Compound	Space group	System	expt.	Theory	Remark	Result
Fe₂Co₃Al	P2/m, No. 10	-	-	DFT (r2SCAN)	-	V/N 11 Å^3/atom
MgLaPdSi₂(100) slab	I4̄m2, No. 119	slab thickness = 10.4 Å	-	hybrid DFT (HSE06)	doubtful: it includes the strain energy of another functional's geometry	surface energy γ 1.5 J/m²
AuSnSb₂(100) slab	Cmmm, No. 65	slab thickness = 11.8 Å	-	PBEsol+D3	-	density of states N(E) averaged over approximately E_F ± 0.2 eV 0.524 states/eV per atom
ZrBr2I2	C2/c	neutral Br interstitial, 30-atom cell	-	M11	doubtful	calculated maximum bandgap in the neighbourhood of the Fermi energy 5.364 eV
Mg₃Zn₂In(110) slab	P4/mmm, No. 123	slab thickness = 6.9 Å	-	DFT (r2SCAN)	doubtful: the cells may differ in a second way, such as a distortion that only some of them made, so their differences needn't come from the stated change	surface energy γ 0.7 J/m²
WCrFeAl(110) slab	F4̄3m, No. 216	slab thickness = 8.3 Å	-	DFT (r2SCAN)	doubtful	density of states N(E) averaged over approximately E_F ± 0.2 eV 0.502 states/eV per atom; spin polarisation of the electronic states near the Fermi level -36.52 %; highest spin magnetic moment among all atomic sites 3.332 μB
TaNb₂WSe₈	Pmm2, No. 25	neutral W-on-Ta antisite, 48-site supercell	-	r²SCAN+D3(BJ)	-	average outward movement of the atoms coordinating the defect site -0.019 Å; largest displacement magnitude among host-lattice atoms 0.135 Å
HfAgGe₂	P4/nmm, No. 129	Al replacing Ge (next to 4 Ge and 4 Hf), on 1 of 16 sublattice sites	-	DFT-PBEsol	-	density of states N(E) averaged over approximately E_F ± 0.4 eV 0.404 states/eV per atom
Ru₂Rh₂NiAl₅	-	(110) slab, approximately 8 Å thick, with Cu on the outermost Ru sites	-	DFT (LDA)	-	density of states N(E) averaged over approximately E_F ± 0.2 eV 0.415 states/eV per atom
MgZn3O4	-	(100) film, about 11 Å thick, with Sn for the outermost Zn	-	DFT-PBEsol	-	EA 3.2 eV
La2Ni	C2/m	(110) surface, 3.5 Å film	-	DFT-PBEsol	-	density of states N(E) averaged over approximately E_F ± 0.2 eV 1.370 states/eV per atom
Ga₂S₂Se	I4₁md, No. 109	-	-	DFT (r2SCAN)	-	V/N 25 Å^3/atom
Hg4Zn3Te7	Cm	neutral Te vacancy (site 2 of 7), 42-atom cell, from the pure elements	-	WC	doubtful: it includes the strain energy of another functional's geometry	E_form 2.0 eV
K₃CuC₄N₄	R3c, No. 161	As replacing C (2-fold site), on 1 of 8 sublattice sites	-	r²SCAN50	doubtful: the run may have ended in a false, metastable or unconverged electronic or spin state	calculated maximum bandgap in the neighbourhood of the Fermi energy 4.055 eV; calculated ε(lowest unoccupied) − ε(highest occupied) 0.000 eV
Sc₃Ru₂Cu(110) slab	P4/mmm, No. 123	slab thickness = 6.8 Å	-	r²SCAN-L	-	work function Φ 4.0 eV
Ta₃Nb₂VC₆(010) slab	C2/m, No. 12	slab thickness = 9.3 Å	-	hybrid DFT (HSE06)	-	calculated VBM–CBM gap 0.0 eV
LiC2HO2	P-1	-	volume 9.79 Å³/atom (120 K, diffraction)	DFT-PBEsol	-	V/N 10 Å^3/atom
HfCrP	Pnma	(001) surface, 7.5 Å film	-	PBEsol+DMFT	-	largest lasting magnetic moment of any d shell in the paramagnetic regime 0.450 μB; max. d-shell μ_inst 2.067 μB; quasiparticle mass enhancement 1.299
TiCrN₂	P3̄m1, No. 164	Sn replacing Cr (site 1 of 2), on 1 of 12 sublattice sites	-	DFT-PBEsol	not the ground state	ΔE_sub 3.4 eV
MgHf₂Zr(110) slab	P4mm, No. 99	slab thickness = 4.4 Å	-	DFT (r2SCAN)	-	density of states N(E) averaged over approximately E_F ± 0.2 eV 1.063 states/eV per atom
CaYRhGa	Amm2, No. 38	-	-	PET-OMAD-S (machine-learned potential)	-	modulus of rigidity (Hill average) 22.20 GPa; aggregate Young's modulus Y (VRH) 59.15 GPa; Poisson's ratio from the Hill-averaged bulk and shear moduli 0.332; longitudinal sound velocity v_l (polycrystalline) 3.986 km s⁻¹; polycrystalline transverse sound velocity 1.997 km s⁻¹; θ_D^el 236.2 K
Mg₄IrRhSn₂	P6̄m2, No. 187	neutral Sn monovacancy (next to 3 Rh), 32-atom supercell, elemental reference states	-	PET-OMat-S (machine-learned potential)	-	E_form 2.6 eV
InGa₃PAs₃	P1, No. 1	-	-	DFT-PBEsol	doubtful: it relaxed to a cell whose proportions differ from the given one's by over 8%	V/N 23 Å^3/atom
Mg₅YAg₆(001) slab	P2/m, No. 10	slab thickness = 14.2 Å	-	r²SCAN+D3(BJ)+SOC	-	density of states N(E) averaged over approximately E_F ± 0.2 eV 0.389 states/eV per atom
Ba3CaMg2	P4/mmm	neutral Mg vacancy, 24-atom cell	-	HSEsol	-	density of states N(E) averaged over approximately E_F ± 0.4 eV 1.003 states/eV per atom
ZrMoSeTe₃	P3m1, No. 156	neutral Zr-on-Mo antisite, 24-site supercell	-	optB86b-vdW	-	density of states N(E) averaged over approximately E_F ± 0.4 eV 0.644 states/eV per atom
FeIr3Zn2	Cmmm	(010) surface, 12.7 Å film	-	DFT-PBEsol	-	mean distance to the closest neighbouring atom 2.558 Å; distance between the top and bottom atomic planes of the slab 11.11 Å; shortest interatomic distance 2.540 Å
YAgS₂(100) slab	P2/m, No. 10	slab thickness = 19.4 Å	-	hybrid DFT (HSE06)	-	mean distance to the closest neighbouring atom 2.567 Å; distance between the top and bottom atomic planes of the slab 18.15 Å; shortest interatomic distance 2.487 Å
InAlPAs	I212121	Cd substituting for Al, 1 in 8	-	hybrid DFT (HSE06)	doubtful: it includes the strain energy of another functional's geometry	ΔE_sub 2.0 eV
Sc₄RhGa₃	-	(110) slab, approximately 9 Å thick, with In on the outermost Ga sites	-	HSE12s	-	density of states N(E) averaged over approximately E_F ± 0.2 eV 0.553 states/eV per atom
Ti₅Au₂Al(100) slab	I4/mmm, No. 139	slab thickness = 6.0 Å	-	HSEsol	-	work function Φ 4.1 eV
GaTeSiAs	P3m1, No. 156	freestanding sheet, 1L	-	r²SCAN+D3(BJ)	-	energy of cleavage 0.3 J/m²